crystal & space group & system & functional & remark & result & expt. \\
\hline
PuCl3 & P63/m & - & WC & doubtful & density of states within about 0.2 eV of the Fermi energy 1.904 states/eV per atom; degree of spin polarisation around EF 100 % & - \\
LaRh2B2O & I4/mmm & - & HSE06 & - & B0 210 GPa & - \\
GaAl2As2Bi & Cm & - & ωB97X & - & computed bandgap energy 4.9 eV & - \\
Hf2Zr2Al3 & P6/mmm & - & PET-OMat-S (machine-learned potential) & - & Hill shear modulus 68.90 GPa; Young's modulus (Voigt–Reuss–Hill average) 169.1 GPa; elastic modulus C11 202.1 GPa; elastic modulus C12 59.50 GPa; elastic modulus C13 55.03 GPa; elastic modulus C33 187.3 GPa & - \\
AlB5P5As & Pm & +1% uniaxial strain along [010] & PBEsol & without LO-TO splitting & highest Γ-point phonon frequency 753 cm^-1 & - \\
stannite Cu2CdSnSe4 & - & - & SevenNet-l3i5 (machine-learned potential) & - & atomic volume 25 Å³/atom & volume 24.26 Å³/atom (diffraction) \\
MgLa3Y2 & P4/mmm & -1.5% uniaxial strain along [110] & r²SCAN & doubtful: it relaxed to a cell whose proportions differ from the given one's by over 8% & lowest ω_opt(Γ) (< 0 if imaginary) 47.91 cm^-1 & - \\
HfZr2SSe5 & Cm & - & PET-OMAD-S+D3(BJ) (machine-learned potential) & - & E_form -1.4 eV atom⁻¹ & - \\
V2AlC MAX phase & - & +3% uniaxial strain along [1-100] & r²SCAN & - & lattice constant a 2.948 Å; unit cell dimension c 13.01 Å; mass density 4.860 g/cm3; average nearest-neighbor distance ⟨dNN⟩ 2.189 Å; shortest C nearest-neighbour distance 2.009 Å; maximum first-shell C–neighbour separation r_max 2.038 Å & unstrained V2AlC (P63/mmc): a = 2.911, c = 13.101 Å (single crystal, single-crystal X-ray diffraction), density 4.81 g/cm³ (polycrystal) \\
KMg4As3 & P4/mmm & - & r²SCAN & - & computed lowest direct bandgap 1.690 eV & - \\
CaTi2O4 & Cmcm & - & HISS & doubtful & computed bandgap energy 1.3 eV & - \\
GeS2 & Fdd2 & +1.6% uniaxial strain along [010], other dimensions held & r²SCAN & without LO-TO splitting & highest Γ-point phonon frequency 432 cm^-1 & - \\
AgCuCdSnSe4 & I-4 & - & sX-LDA & - & computed bandgap energy 0.6 eV & - \\
Ga6NPSb4 & Pmm2 & - & HSE06 & - & E_form -0.2 eV atom⁻¹ & - \\
Mo4CuGa & I422 & on the lattice of Ta4CuGa & PBEsol+SOC & - & density of states within about 0.2 eV of the Fermi energy 0.702 states/eV per atom & - \\
L12 Pt3In & Pm-3m & -0.8% biaxial strain in the (111) plane & LDA & - & density of states within about 0.2 eV of the Fermi energy 0.713 states/eV per atom; ⟨vF⟩ 4.124 10⁵ m/s; energy difference ΔE with respect to the unstrained lattice 2.514 meV per atom; average in-plane stress (σxx + σyy)/2 (tensile > 0) -3.241 GPa & - \\